Calculated properties

Formula; Space group; Case; expt.; Theory; Result
AlB2-type manganese diboride; -; Co_Mn, 1 of 8 replaced; -; r²SCAN; "unit-cell parameter a 2.998 Å; lattice parameter c 3.042 Å; mean dopant-site bond length (CN = 12) 2.293 Å; ΔV/V (per-atom volumes) -0.113 %"
CsGeSb; No. 36; -; -; HSE06; "unit-cell parameter a 4.243 Å; unit-cell edge length b 7.323 Å; lattice parameter c 14.06 Å; crystallographic density D_x 4.977 g/cm^3; average nearest-neighbour interatomic distance 3.076 Å; avg. distance from Ge to its 3 NNs 2.758 Å"
ZnBaCO3F2; No. 176; B_C, 16.7% B substitution; -; HSE06; "unit-cell parameter a 4.879 Å; lattice parameter c 9.965 Å; mean dopant-site bond length (CN = 3) 1.347 Å; ΔV/V (per-atom volumes) 0.328 %"
LuCo3B2; P6/mmm; Zr substituting for Lu, 1 in 6; -; r²SCAN; "unit-cell parameter a 4.913 Å; lattice parameter c 2.969 Å; mean dopant-site bond length (CN = 20) 2.858 Å; ΔV/V (per-atom volumes) -0.414 %"
molybdenum diphosphide; No. 36; As_Mo, 12.5% As substitution; -; r²SCAN; "unit-cell parameter a 3.219 Å; unit-cell edge length b 11.35 Å; lattice parameter c 5.009 Å; mean dopant-site bond length (CN = 7) 2.671 Å; ΔV/V (per-atom volumes) 3.370 %"
ZrBrCl; No. 11; -; -; HSE06+D3; "unit-cell parameter a 6.349 Å; unit-cell edge length b 3.379 Å; lattice parameter c 6.814 Å; crystallographic density D_x 4.697 g/cm^3; average nearest-neighbour interatomic distance 2.650 Å; conventional-cell β 92.37 degrees"
SbAsS3; No. 62; -; -; r2SCAN+D3(BJ); "unit-cell parameter a 11.25 Å; unit-cell edge length b 3.707 Å; lattice parameter c 11.29 Å"
AlGa3P2Sb2; No. 25; Hg_Ga (site 2 of 3), 4.17% Hg substitution; -; r²SCAN; "unit-cell parameter a 4.070 Å; unit-cell edge length b 4.110 Å; lattice parameter c 11.72 Å; mean dopant-site bond length (CN = 4) 2.647 Å; ΔV/V (per-atom volumes) 0.459 %"
τ-MnAl; P4/mmm; -; a = 2.773, c = 3.608 Å (powder, synchrotron X-ray diffraction); r²SCAN; "unit-cell parameter a 2.722 Å; lattice parameter c 3.617 Å"
NbRh; P4/mmm; Co substituting for Nb, 1 in 16; -; r²SCAN; "unit-cell parameter a 2.842 Å; lattice parameter c 3.825 Å; mean dopant-site bond length (CN = 12) 2.692 Å; ΔV/V (per-atom volumes) -1.179 %"
Co5FeMn6; No. 71; -; -; GGA-PBEsol; "unit-cell parameter a 3.965 Å; unit-cell edge length b 5.603 Å; lattice parameter c 11.90 Å; crystallographic density D_x 8.547 g/cm^3; average nearest-neighbour interatomic distance 2.422 Å; shortest interatomic distance d_min 2.418 Å"
Ta2Si; I4/mcm; Rh substituting for Ta, 1 in 16; -; GGA-PBEsol; "unit-cell parameter a 6.115 Å; lattice parameter c 5.023 Å; mean dopant-site bond length (CN = 15) 2.989 Å; ΔV/V (per-atom volumes) -1.026 %"
Ga3Sc9O2; No. 164; -; -; r²SCAN; "unit-cell parameter a 6.159 Å; lattice parameter c 7.561 Å"
Cu2Ni3Ru2; No. 166; -; -; GGA-PBEsol; "unit-cell parameter a 2.580 Å; lattice parameter c 42.92 Å"
stannite copper cadmium germanium selenide; -; Au_Cu, 12.5% Au substitution; -; GGA-PBEsol; "unit-cell parameter a 5.761 Å; lattice parameter c 11.07 Å; mean dopant-site bond length (CN = 4) 2.548 Å; ΔV/V (per-atom volumes) 1.530 %"
orthorhombic Cu2BaSe2; -; -; a = 9.595, b = 4.208, c = 10.773 Å (diffraction, on the paper's own axes); GGA-PBEsol; "unit-cell parameter a 9.412 Å; unit-cell edge length b 4.144 Å; lattice parameter c 10.64 Å; crystallographic density D_x 6.761 g/cm^3; average nearest-neighbour interatomic distance 2.581 Å; shortest interatomic distance d_min 2.424 Å"